With r2SCAN+rVV10, we obtain for Ta2Nb2C3S2 (P-3m1) a mean atomic volume of 13.6 A^3/atom.
With r²SCAN, we obtain for CoZnGa₂ (No. 136) a mean atomic volume of 15.1 A^3/atom.
Calculations on VW₄ (No. 166) with r²SCAN yield a mean atomic volume of 15.4 A^3/atom.
With r2SCAN+rVV10, we obtain for ordered Hg₀.₅Cd₀.₅As₂ (No. 7) a mean atomic volume of 27.0 A^3/atom.
Calculations on Cs₄MgBi₂ (No. 14) with r²SCAN yield a mean atomic volume of 53.8 A^3/atom.
Calculations on Mg₄Al₂Te₇ (No. 5) with r²SCAN yield a mean atomic volume of 33.5 A^3/atom.
With HSE06, we obtain for HgCd3GeTe6 (P21) a mean atomic volume of 35.3 A^3/atom.
Calculations on Ba2SiO4 (P213) with r2SCAN0 yield a mean atomic volume of 18.9 A^3/atom. Measurements on Ba2SiO4 (Pnma) find a volume of 15.84 Å³/atom (diffraction).